Simulation summary

Hf2ZrSiO8 in No. 119 | MACE-MPA-0 (machine-learned potential) | ΔEf -3.29 eV per atom
monoclinic barium bismuthate in No. 12 | revTPSS | density of states N(E) averaged over approximately EF ± 0.2 eV 0.048 states/eV per atom
RuCu in No. 187 | LDA | volume per atom 12.3 Å3/atom
W4GaS8 in F-43m, +1.5% biaxial strain in the (001) plane | GFN1-xTB (tight binding) | computed band-gap energy 0.00 eV
PdNiSi2 in P21/m | PW91 | density of states N(E) averaged over approximately EF ± 0.2 eV 0.330 states/eV per atom
W5Mo3 in P2, +2.25% shear strain between [001] and [010] | r²SCAN | avg. NN distance rNN 2.714 Å | minimum distance from Mo to its nearest neighbors 2.710 Å | longest center-to-vertex distance in the Mo coordination polyhedron 2.770 Å
anatase titania, biaxial ε∥ = -1%, (001) plane | PET-MAD-S 1.6+D3(BJ) (machine-learned potential) | volume per atom 11.2 Å3/atom [measured: unstrained TiO2 (I41/amd): volume = 11.35 Å³/atom (298 K, diffraction)]
Nb2Se3Te, sheet | GGA-PBE | ΔEf -0.75 eV per atom
HfZr3Se8 in No. 123 | GGA-PBE | computed band-gap energy 0.00 eV
LaMnZn2 in No. 123 | GGA-PBEsol | density of states N(E) averaged over approximately EF ± 0.2 eV 0.775 states/eV per atom | spin polarization around the Fermi energy -10.05 % | maximum site-projected spin moment 3.328 μ_B
yttrium scandate in No. 156 | GGA-PBEsol | ρ_calc 4.989 g cm⁻³ | avg. NN distance rNN 2.153 Å | a-axis lattice constant 3.513 Å | c 5.662 Å | ⟨d⟩ from the Y site to its 7 NNs 2.318 Å [measured: YScO3 (perovskite, Pnma): density = 4.931 g/cm³ (from unit-cell volume)]
Mn3FeCr8O16 in No. 8 | PBE+U | maximum site-projected spin moment 4.570 μ_B
Ta3AlC4 in No. 65 | GGA-PBEsol | density of states N(E) averaged over approximately EF ± 0.2 eV 0.278 states/eV per atom
WTi2SnS8 in No. 12, uniaxial strain ∥ [001]: +2%, transverse dimensions constant | vdW-DF-cx | density of states N(E) averaged over approximately EF ± 0.4 eV 0.388 states/eV per atom
BaPbSn2O6 in No. 38, biaxial ε∥ = -0.5%, (001) plane | GGA-PBEsol | computed band-gap energy 1.14 eV
cubic barium cerate | GGA-PBEsol | volume per atom 17.3 Å3/atom [measured: BaCeO3 (Pnma): volume = 17.02 Å³/atom (298 K, diffraction)]